{"formula": "InGa3Se2S2", "sg": "P3m1", "case": "Pb substituting for In, 1 in 4", "xc": "PBE+D3(BJ)", "a-axis lattice constant [Å]": 3.768, "c [Å]": 15.97, "⟨dNN⟩ (dopant site, 4-fold coordination) [Å]": 2.704, "volumetric strain based on volume per atom [%]": 1.337}
{"formula": "CuRu2Ti", "sg": "#123", "xc": "PBEsol", "a-axis lattice constant [Å]": 3.063, "c [Å]": 5.683, "ρ_calc [g/cm3]": 9.764, "average nearest-neighbour interatomic distance [Å]": 2.578, "minimum distance between any two atoms [Å]": 2.566}
{"formula": "rock-salt rubidium fluoride", "xc": "PBE", "a-axis lattice constant [Å]": 5.743, "experimental value": "a = 5.652 Å (fcc, 298 K)"}
{"formula": "Ba2ZrPbO6", "sg": "P4/mmm", "xc": "PBEsol", "a-axis lattice constant [Å]": 4.232, "c [Å]": 8.420, "ρ_calc [g/cm3]": 7.368, "average nearest-neighbour interatomic distance [Å]": 2.270, "mean bond length at the Zr site for 6-fold coordination [Å]": 2.096}
{"formula": "Hg4RbAs3", "sg": "#123", "xc": "PBE", "a-axis lattice constant [Å]": 5.257, "c [Å]": 7.999, "ρ_calc [g/cm3]": 8.355, "average nearest-neighbour interatomic distance [Å]": 2.909, "mean bond length at the Hg site for 5-fold coordination [Å]": 2.977}
{"formula": "TiMoN2", "sg": "P-6m2", "case": "O substituting for N, 1 in 18", "xc": "LDA", "a-axis lattice constant [Å]": 2.826, "c [Å]": 5.494, "⟨dNN⟩ (dopant site, 6-fold coordination) [Å]": 2.150, "volumetric strain based on volume per atom [%]": 0.066}
{"formula": "Al4CuIr", "sg": "#97", "case": "Ni at the Ir position, site fraction 1/4", "xc": "PBE", "a-axis lattice constant [Å]": 6.052, "c [Å]": 4.969, "⟨dNN⟩ (dopant site, 10-fold coordination) [Å]": 2.525, "volumetric strain based on volume per atom [%]": -1.571}
{"formula": "Cu2FeGeS4", "sg": "Fmm2", "case": "In substituting for Fe, 1 in 4", "xc": "PBE", "a-axis lattice constant [Å]": 7.620, "b lattice parameter [Å]": 7.615, "c [Å]": 10.70, "⟨dNN⟩ (dopant site, 4-fold coordination) [Å]": 2.506, "volumetric strain based on volume per atom [%]": 2.633}
{"formula": "cubic palladium disulfide", "case": "Cl at the S position, site fraction 1/16", "xc": "PBE", "a-axis lattice constant [Å]": 5.968, "average distance from the impurity site to its closest neighbour [Å]": 2.529, "volumetric strain based on volume per atom [%]": 0.626}
{"formula": "Zn2SSe", "sg": "#115", "case": "+3% biaxial strain in the (001) plane", "xc": "PBE", "a-axis lattice constant [Å]": 4.073, "c [Å]": 5.392}
{"formula": "Mg2CdO3", "sg": "Immm", "xc": "PBEsol", "a-axis lattice constant [Å]": 3.086, "b lattice parameter [Å]": 4.448, "c [Å]": 9.378, "ρ_calc [g/cm3]": 5.393, "average nearest-neighbour interatomic distance [Å]": 2.115, "mean bond length at the Cd site for 6-fold coordination [Å]": 2.292}
{"formula": "half-Heusler PdScSb", "sg": "#216", "xc": "PBEsol", "a-axis lattice constant [Å]": 6.292, "ρ_calc [g/cm3]": 7.285, "average nearest-neighbour interatomic distance [Å]": 2.724, "mean bond length at the Pd site for 8-fold coordination [Å]": 2.724}
{"formula": "Sc6CdIn", "sg": "P-6m2", "xc": "PBEsol", "a-axis lattice constant [Å]": 6.328, "c [Å]": 5.122}
{"formula": "HfGeSi2O8", "sg": "#5", "xc": "PBEsol", "a-axis lattice constant [Å]": 6.470, "b lattice parameter [Å]": 10.65, "c [Å]": 4.575}
{"formula": "PtIr", "sg": "#166", "xc": "r²SCAN", "a-axis lattice constant [Å]": 2.767, "c [Å]": 13.39}
{"formula": "Cs2TiPCl", "sg": "P-6m2", "case": "Se substituting for P, 1 in 7", "xc": "r²SCAN", "a-axis lattice constant [Å]": 4.330, "c [Å]": 11.62, "⟨dNN⟩ (dopant site, 3-fold coordination) [Å]": 2.632, "volumetric strain based on volume per atom [%]": 1.321}
{"formula": "Ba2SnO4 (barium orthostannate)", "sg": "#139", "case": "Ge at the Sn position, site fraction 1/5", "xc": "PBE", "a-axis lattice constant [Å]": 4.189, "c [Å]": 13.39, "⟨dNN⟩ (dopant site, 6-fold coordination) [Å]": 1.984, "volumetric strain based on volume per atom [%]": -1.986}
{"formula": "MoSeTe", "sg": "#6", "case": "Sb at the Mo position (next to 2 Mo, 2 Se and 4 Te), 12.5% Sb-doped", "xc": "PBE+D3(BJ)", "a-axis lattice constant [Å]": 6.162, "b lattice parameter [Å]": 3.382, "c [Å]": 13.24, "⟨dNN⟩ (dopant site, 8-fold coordination) [Å]": 2.929, "volumetric strain based on volume per atom [%]": 2.734}
{"formula": "Tl2As2SnS6", "sg": "#147", "xc": "r²SCAN", "a-axis lattice constant [Å]": 6.716, "c [Å]": 7.295, "experimental value": "a = 6.706 Å (single crystal, 293 K, single-crystal X-ray diffraction)"}
{"formula": "SnTe2 (tin ditelluride)", "sg": "#205", "case": "Br at the Te position, site fraction 1/16", "xc": "PBEsol", "a-axis lattice constant [Å]": 7.431, "⟨dNN⟩ (dopant site, 4-fold coordination) [Å]": 3.121, "volumetric strain based on volume per atom [%]": -1.473}
{"formula": "BiSbSeTe2", "sg": "#160", "case": "S at the Se position, site fraction 1/7", "xc": "PBE+D3(BJ)", "a-axis lattice constant [Å]": 4.241, "c [Å]": 29.60, "⟨dNN⟩ (dopant site, 6-fold coordination) [Å]": 2.981, "volumetric strain based on volume per atom [%]": -0.407}
{"formula": "SnPtS4", "sg": "P2/m", "xc": "PBE+D3(BJ)", "a-axis lattice constant [Å]": 5.285, "b lattice parameter [Å]": 3.630, "c [Å]": 6.252, "ρ_calc [g/cm3]": 6.121, "average nearest-neighbour interatomic distance [Å]": 2.430, "mean bond length at the Sn site for 6-fold coordination [Å]": 2.568}
{"formula": "GeSi4C5", "sg": "#8", "case": "B at the C position (site 4 of 5), site fraction 1/15", "xc": "PBE", "a-axis lattice constant [Å]": 10.44, "b lattice parameter [Å]": 3.138, "c [Å]": 7.693, "⟨dNN⟩ (dopant site, 4-fold coordination) [Å]": 1.958, "volumetric strain based on volume per atom [%]": 1.517}
{"formula": "Sn2GeSiO8", "sg": "#12", "xc": "PBE", "a-axis lattice constant [Å]": 9.169, "b lattice parameter [Å]": 6.068, "c [Å]": 4.605}
{"formula": "L10 ZnPt", "case": "Pd at the Pt position, 6.25% Pd-doped", "xc": "PBE", "a-axis lattice constant [Å]": 2.884, "c [Å]": 3.511, "⟨dNN⟩ (dopant site, 12-fold coordination) [Å]": 2.754, "volumetric strain based on volume per atom [%]": -0.159}
{"formula": "AlInN2", "sg": "#156", "case": "O at the N position (next to 3 Al and 1 In), site fraction 1/18", "xc": "PBEsol", "a-axis lattice constant [Å]": 3.310, "c [Å]": 5.483, "⟨dNN⟩ (dopant site, 4-fold coordination) [Å]": 2.113, "volumetric strain based on volume per atom [%]": 0.789}
{"formula": "WC-type niobium nitride", "case": "C at the N position, +1.5% biaxial strain in the (0001) plane, 1/18 doping", "xc": "PBE", "a-axis lattice constant [Å]": 2.999, "c [Å]": 2.868, "⟨dNN⟩ (dopant site, 6-fold coordination) [Å]": 2.246, "volumetric strain based on volume per atom [%]": -0.055}
{"formula": "double perovskite NbScBa2O6", "case": "Ti at the Sc position, site fraction 1/4", "xc": "r²SCAN", "a-axis lattice constant [Å]": 8.210, "⟨dNN⟩ (dopant site, 6-fold coordination) [Å]": 2.043, "volumetric strain based on volume per atom [%]": -1.248}
{"formula": "CoNiCu4", "sg": "R-3m", "xc": "PBE", "a-axis lattice constant [Å]": 3.900, "c [Å]": 19.11}
{"formula": "clausthalite (lead selenide)", "case": "Bi at the Pb position, 25% Bi-doped", "xc": "PBE", "a-axis lattice constant [Å]": 6.202, "⟨dNN⟩ (dopant site, 6-fold coordination) [Å]": 3.101, "volumetric strain based on volume per atom [%]": -0.577}
{"formula": "delafossite AgRhO2", "sg": "R-3m", "xc": "PBE", "a-axis lattice constant [Å]": 3.107, "c [Å]": 18.84, "experimental value": "a = 3.069, c = 18.591 Å (powder X-ray diffraction)"}
{"formula": "CuMgSrSb2", "sg": "#156", "xc": "PBEsol", "a-axis lattice constant [Å]": 4.443, "c [Å]": 7.851}